First-principles data

According to DFT-PBE, C15 HfW2 in Fd-3m has an average volume per atom of 18.4 Å³ per atom. When HfW2 (Fd-3m) is measured, the volume is 18.23 Å³/atom (diffraction).

According to PET-OMat-S (machine-learned potential), MgCd4S5 in I-4m2 has a Hill shear modulus of 18.25 GPa, a VRH-averaged elastic modulus E of 49.19 GPa, a C11 of 83.81 GPa, a C12 of 31.57 GPa, a C13 of 46.81 GPa and a C33 of 66.52 GPa.

According to MACE-MPA-0 (machine-learned potential), NaMgAlS₃ in C2/c has an average volume per atom of 21.5 Å³ per atom.

At the PET-OMAD-S (machine-learned potential) level, Cr₅B₃ in I4/mcm (-3.6% uniaxial strain along [001], other dimensions held) shows an energy relative to the unstrained structure of 18.79 meV/atom and a uniaxial stress σ (positive in tension) of -19.71 GPa.

At the PET-OMAD-S (machine-learned potential) level, Al₂AsSb in P4/mmm (at 4 GPa) shows an average volume per atom of 19.6 Å³ per atom.

At the DFT (LDA) level, nickel diarsenide (NiAs₂) in C2/c shows a lattice constant a of 6.538 angstrom, a lattice constant b of 5.871 angstrom, a c-axis length of 5.881 angstrom, a density of 6.952 g/cc, an average nearest-neighbor distance of 2.263 angstrom and a β angle of the conventional unit cell of 118.0 °. Experimentally, NiAs2 (phase not stated) has a density of 7.1 g/cm³.

At the PBE+U level, KFeRuF₆ in Imma shows a net magnetic moment μ of 0.56 μB/atom.

At the revPBE+D3(BJ) level, PbCdSSe in R3m shows an electron effective mass m* of 0.22 m₀.

At the DFT-PBEsol level, SnSiC₂ in P6₃mc (+0.75% uniaxial strain along [11-20]) shows an electron effective mass m* of 0.35 m₀.

According to DFT-HSE06, YSc2In2N5 in Imm2 (+1.6% biaxial strain in the (001) plane, other dimensions held) has a calculated electronic band gap of 2.39 eV.

At the MACE-MPA-0 (machine-learned potential) level, MoGeSi in P4/mmm (+1.5% biaxial strain in the (001) plane) shows an average volume per atom of 14.9 Å³ per atom.

According to r2SCAN+D3(BJ), LaAlSi in I4₁md has a calculated electronic band gap of 0.00 eV.

At the DFT-PBE level, MoP in P-6m2 (-3% biaxial strain in the (10-10) plane, other dimensions held) shows an average nearest-neighbor distance of 2.405 angstrom, a shortest Mo–neighbor distance in the first coordination shell of 2.405 angstrom and a longest Mo bond length in the first coordination shell of 2.415 angstrom.

According to DFT-PBE, silver monochloride (AgCl) in F4̄3m (+3% uniaxial strain along [110], other dimensions held) has an energy relative to the unstrained structure of 2.581 meV/atom and a uniaxial stress σ (positive in tension) of 1.123 GPa.

According to DFT-PBE, a sheet of Sb2SeTe2 has an electron effective mass m* of 0.10 m₀.

According to DFT (LDA), LiAg₂H₆ in P321 has an average volume per atom of 8.5 Å³ per atom.